Computed values

## YFeO3 (Pm-3m)
GGA-PBE results
mean atomic volume: 11 Å^3/atom
observed: YFeO3 (Pnma): volume = 11.19 Å³/atom (diffraction)

## Mg7Li (P-6m2), -1.5% biaxial strain in the (0001) plane
PET-MAD-S 1.6 (machine-learned potential) results
mean atomic volume: 22 Å^3/atom

## WTiO4 (tungsten titanium oxide) (P2_1/c, monoclinic)
GGA-PBE results
mean atomic volume: 11 Å^3/atom

## MoAsBr (P-6m2)
PBE+D3(BJ) results
mean atomic volume: 19 Å^3/atom

## B2 RuAl (Pm-3m, cubic)
PET-MAD-S 1.6 (machine-learned potential) results
mean atomic volume: 13 Å^3/atom
observed: volume = 13.39 Å³/atom (diffraction)

## Ta3NbO10 (Pm), +0.5% uniaxial strain along [010]
MACE-MPA-0 (machine-learned potential) results
remark: doubtful
mean atomic volume: 14 Å^3/atom

## Cu4In3AlO8 (copper indium aluminum oxide) (P2/m, monoclinic), -0.5% [001] uniaxial strain
PET-OMAD-S (machine-learned potential) results
mean atomic volume: 13 Å^3/atom

## K5AgTe3 (P-62m)
GGA-PBEsol results
mean atomic volume: 42 Å^3/atom

## Ti (Im-3m), at 2 GPa
GGA-PBE results
mean atomic volume: 17 Å^3/atom
observed: Ti (Im-3m) at ambient pressure: volume = 17.68 Å³/atom (298 K, diffraction)

## GeSi7 (Pmm2), at 4 GPa
PET-OMat-S (machine-learned potential) results
mean atomic volume: 20 Å^3/atom

## KBiHf2O6 (potassium bismuth hafnium oxide) (I-42m, tetragonal)
LDA+U results
mean atomic volume: 13 Å^3/atom

## Zn3SSeTe (P3m1, trigonal), (0001) plane strained biaxially by -0.75%
PBE+D3(BJ) results
mean atomic volume: 23 Å^3/atom

## BaSrZr2O6 (barium strontium zirconium oxide) (P4/mmm, tetragonal)
r²SCAN results
mean atomic volume: 15 Å^3/atom

## Sn9Si7 (Cmm2), -0.8% biaxial strain in the (001) plane
GGA-PBEsol results
mean atomic volume: 27 Å^3/atom

## Sn2FeNbO6 (tin iron niobium oxide) (P4/mmm, tetragonal)
GGA-PBEsol results
mean atomic volume: 12 Å^3/atom

## SnGe3 (tin germanide) (P-3m1, trigonal), (0001) plane strained biaxially by +4.5%
PET-OMAD-S (machine-learned potential) results
mean atomic volume: 27 Å^3/atom

## Li2CuAs (lithium copper arsenide) (Fm-3m, cubic)
PBE+D4 results
mean atomic volume: 13 Å^3/atom

## ErFeC4 (erbium iron carbide) (I4/mmm, tetragonal)
GGA-PBE results
mean atomic volume: 9 Å^3/atom

## Zn2SnS2Se (Imm2)
GGA-PBEsol results
mean atomic volume: 19 Å^3/atom

## AgO (silver oxide) (I4_1/a, tetragonal), (100) plane strained biaxially by -1.5%
GGA-PBEsol results
mean atomic volume: 13 Å^3/atom
observed: unstrained AgO (I41/a): volume = 13.31 Å³/atom (diffraction)

## Sc5InN6 (scandium indium nitride) (C2/m, monoclinic)
PET-MAD-S 1.6+D3(BJ) (machine-learned potential) results
mean atomic volume: 11 Å^3/atom

## Au2PbP2 (gold lead phosphide) (Cmcm, orthorhombic), (001) plane strained biaxially by +0.75%
PET-OMAD-S (machine-learned potential) results
mean atomic volume: 21 Å^3/atom
observed: unstrained Au2PbP2 (Cmcm): volume = 20.64 Å³/atom (diffraction)

## InBP2 (P-4m2), +2% biaxial strain in the (001) plane
LAK results
mean atomic volume: 19 Å^3/atom

## AgInPb2 (P-6m2)
GGA-PBEsol results
mean atomic volume: 27 Å^3/atom

## intermetallic FeCoNi2 (Pmmm, orthorhombic)
MEAM (force field) results
remark: not the ground state
mean atomic volume: 11 Å^3/atom

## cubic perovskite BaZrO3
r²SCAN results
mean atomic volume: 15 Å^3/atom
observed: volume = 14.73 Å³/atom (diffraction)

## HfZr6CN6 (Cm), +1.5% biaxial strain in the (100) plane
PET-MAD-S 1.6 (machine-learned potential) results
mean atomic volume: 13 Å^3/atom

## ZrReS4 (zirconium rhenium sulfide) (P-6m2, hexagonal)
PBE+D3(BJ) results
mean atomic volume: 19 Å^3/atom

## TiSi6C7 (R3m, rhombohedral), (0001) plane strained biaxially by -1.5%
GGA-PBEsol results
mean atomic volume: 10 Å^3/atom

## YLuSi2O7 (C2/m)
PET-OMat-S (machine-learned potential) results
mean atomic volume: 13 Å^3/atom

## AuInTe2 (gold indium telluride) (R3m, rhombohedral)
PW91 results
mean atomic volume: 34 Å^3/atom

## MgHgTe2 (magnesium mercury telluride) (Imma, orthorhombic)
PET-MAD-S 1.6 (machine-learned potential) results
mean atomic volume: 28 Å^3/atom